Computed values

r2SCAN+rVV10 run on Sc3AlTe6 (space group Cmc21) finished: V/N = 29 A^3/atom
r2SCAN+U run on monoclinic SrEu2NpO6 (space group No. 12) finished: V/N = 16 A^3/atom
r2SCAN run on tetragonal MoFeNiPt (space group No. 119) finished: V/N = 13 A^3/atom
r2SCAN run on orthorhombic Sr3C3H2 (space group No. 63) finished: V/N = 18 A^3/atom
r2SCAN+rVV10 run on monoclinic NiInHfTe3 (space group No. 11) finished: V/N = 27 A^3/atom
r2SCAN run on cubic TaNbCrMn (space group No. 216) finished: V/N = 14 A^3/atom
r2SCAN run on RbTmP4O12 (space group P21/c) finished: V/N = 13 A^3/atom
r2SCAN run on tetragonal Mg8Bi (space group No. 139) finished: V/N = 23 A^3/atom
r2SCAN+rVV10 run on monoclinic BiSnSe3 (space group No. 11) finished: V/N = 29 A^3/atom
r2SCAN run on tetragonal La5ZnGe2 (space group No. 140) finished: V/N = 29 A^3/atom
r2SCAN+rVV10 run on rhombohedral RbGaAl2Cl8 (space group No. 148) finished: V/N = 28 A^3/atom
r2SCAN run on cubic Mg4Pd7Ga6 (space group No. 229) finished: V/N = 16 A^3/atom
r2SCAN run on TiNb4Ir5 (space group P4/mmm) finished: V/N = 16 A^3/atom
r2SCAN run on tetragonal PdPtAu6 (space group No. 123) finished: V/N = 17 A^3/atom
r2SCAN run on tetragonal YPtGa5 (space group No. 123) finished: V/N = 18 A^3/atom
r2SCAN run on Nd2Te4O11 (space group C2/c) finished: V/N = 15 A^3/atom; vs expt.: volume = 15.18 Å³/atom (diffraction)
r2SCAN+rVV10 run on monoclinic RbMnUTe3 (space group No. 11) finished: V/N = 37 A^3/atom
r2SCAN+rVV10 run on monoclinic Al2SnOBr6 (space group No. 14) finished: V/N = 30 A^3/atom
r2SCAN+rVV10 run on monoclinic LiCa2BiSe4 (space group No. 10) finished: V/N = 25 A^3/atom
r2SCAN+U run on monoclinic CaLa2CoO6 (space group No. 14) finished: V/N = 13 A^3/atom
r2SCAN run on ScGa2 (space group Cmmm) finished: V/N = 18 A^3/atom; vs expt.: ScGa2 (Imma): volume = 18.06 Å³/atom (diffraction)
r2SCAN run on orthorhombic NbNiB (space group No. 63) finished: V/N = 11 A^3/atom; vs expt.: volume = 11.41 Å³/atom (diffraction)
r2SCAN+rVV10 run on K2Ag2Te3 (space group Cmcm) finished: V/N = 31 A^3/atom
r2SCAN run on rhombohedral Li3Ce3NpS8 (space group No. 166) finished: V/N = 24 A^3/atom